## Li2RuF6 (space group P42/mnm, no. 136)
r²SCAN results
calculated electronic band gap: 0.8 eV

## CsGeSi4B (space group Ama2)
r²SCAN results
bulk elastic modulus: 76 GPa

## NaOs$_{2}$P$_{2}$ (space group I4/mmm)
r²SCAN results
mass per unit volume: 9.89 g/cm³
formation energy ΔE$_{cp}$ relative to the most competing phases: 35 meV/atom
energy of cohesion: 5.23 eV atom⁻¹
total DOS at the Fermi energy: 0.50 per eV per atom

## LiGdSiO4 (space group I-4)
PBE results
atomic volume: 12 Å^3/atom

## Ra$_{2}$LaNbO$_{6}$ (space group C2/m)
r2SCANh results
calculated electronic band gap: 4.3 eV

## K$_{3}$AuSe$_{2}$ (space group R$\bar{3}$c)
r²SCAN results
atomic volume: 35 Å^3/atom
experiment: volume 34.49 Å³/atom (diffraction)

## Li7Ca4Bi5 (space group I-4)
r²SCAN results
atomic volume: 29 Å^3/atom

## CoI$_{6}$ (space group I$\bar{4}$)
r2SCAN+U results
atomic volume: 68 Å^3/atom